Computed values

ScInS2 (R3m) was studied in vdW-DF2, where its CBM effective mass equals 0.48 m₀.
Within rMS-RPBEl, InMnVF6 (P312) (under uniaxial strain of -3.6% in the [11-20] direction, other dimensions fixed) is found to have a largest on-site spin moment of 4.606 μ_B.
Within MACE-MPA-0 (machine-learned potential), Mg2Y2Rh4SnSi3 (C2/m) (P-1 order with 46% unlike pairs) is found to have a volume of 18 Å³/atom.
Within DFT-PBEsol, Zr4HfSiN2 (P-6m2) is found to have a lowest Γ-point phonon frequency excluding acoustic modes (imaginary reported as negative) of 43.44 cm-1.
Within LAK, BaSrZr2O6 (Pmma) (ordered, space group Pmma, 67% unlike pairs) (remark: doubtful: it includes the strain energy of another functional's geometry) is found to have a relative energy vs. Imm2 ordering of 2.240 meV atom⁻¹.
RbAsBr4 (C2) was studied in DFT-r2SCAN (remark: doubtful), where its hole eff. mass (directional harmonic avg.) equals 4.059 m₀.
Within r2SCAN+rVV10, GeAt2 (P6_3mc) is found to have a volume of 38 Å³/atom.
C17H13F3O5S (P-1) (P = 2 GPa) was studied in rVV10 (remark: doubtful), where its unit-cell edge length a equals 7.731 Å.
BiCoO3 (R3m) was studied in optB88-vdW, where its net magnetic moment μ equals 0.3 Bohr magnetons per atom.
2H-TaSe2 (P6_3/mmc) (uniaxially strained by -3% along [11-20]) was studied in optB88-vdW, where its theoretical energy gap equals 0.0 eV. As measured, unstrained TaSe2 (P63/mmc) has a band gap of 0 eV (a metal, no gap).
CsRbAuBr4 (Pmmm) was studied in MACE-MPA-0 (machine-learned potential), where its bulk elastic modulus equals 7 GPa.
Within DFT (LDA), V3Mn4Si (Pmmm) is found to have a near-Fermi-level density of states (DOS, window half-width ≈ 0.2 eV) of 0.732 states/eV per atom, a degree of spin polarisation around EF of -58.05 % and a largest on-site spin moment of 0.660 μ_B.
Y6OsO12 (R-3) was studied in optPBE-vdW, where its theoretical energy gap equals 0.0 eV.
Au4InSb3 (Cmmm) ((010) biaxial strain, ε = -0.75%) was studied in DFT-PBEsol, where its volume equals 22 Å³/atom.
CrIr3 (Pm-3m) (uniaxially strained by -0.75% along [111]) was studied in TPSS, where its near-Fermi-level density of states (DOS, window half-width ≈ 0.2 eV) equals 0.702 states/eV per atom, its Fermi velocity averaged over the Fermi surface equals 5.796 10⁵ m/s, its degree of spin polarisation around EF equals 42.08 %, its largest on-site spin moment equals 1.809 μ_B, its strain-induced change in total energy equals 1.650 meV atom⁻¹ and its axial stress under uniaxial loading (tensile positive) equals -5.087 GPa.
Within DFT-r2SCAN, RuCoAl2 (P4/mmm) (on the lattice of FeCoAl2) is found to have a net magnetic moment μ of 0.0 Bohr magnetons per atom.
Pt3CuAl3 (R3m) was studied in DFT-r2SCAN, where its near-Fermi-level density of states (DOS, window half-width ≈ 0.2 eV) equals 0.417 states/eV per atom.
Within MS1, Zr2Nb2FeCo (P42_12) is found to have a volume of 17 Å³/atom.
Sn4SSe2Te (P4/mmm) was studied in DFT (LDA), where its bulk elastic modulus equals 59 GPa.
Within revPBE0, Ge (P43212) (+1.5% biaxial strain in the (100) plane) is found to have a theoretical energy gap of 1.5 eV.
Within GFN1-xTB (tight binding), In5GaP6 (P3m1) (+2% biaxial strain in the (0001) plane, other dimensions held) is found to have a strain-induced change in total energy of 9.532 meV atom⁻¹ and a ⟨σ∥⟩ (tension positive) of 2.833 GPa.
Si2HCl5 (P2_1/c) (uniaxially strained by +1.2% along [001]) was studied in HSE06+D3, where its unit-cell edge length a equals 7.409 Å, its length of lattice vector b equals 12.70 Å, its cell parameter along the c axis equals 10.28 Å, its density equals 1.692 g cm⁻³, its average nearest-neighbor distance equals 1.893 Å and its shortest bond length from Cl to its first coordination sphere equals 2.031 Å.
FePd4Au (Pmmm) (spins up-down-up-down) was studied in HISS, where its theoretical energy gap equals 0.0 eV.
W3MoO12 (I4mm) (uniaxially strained by -2.4% along [100]) was studied in DFT-r2SCAN, where its median energy of optical transitions equals 5.102 eV, its strain-induced change in total energy equals 12.86 meV atom⁻¹ and its axial stress under uniaxial loading (tensile positive) equals -11.90 GPa.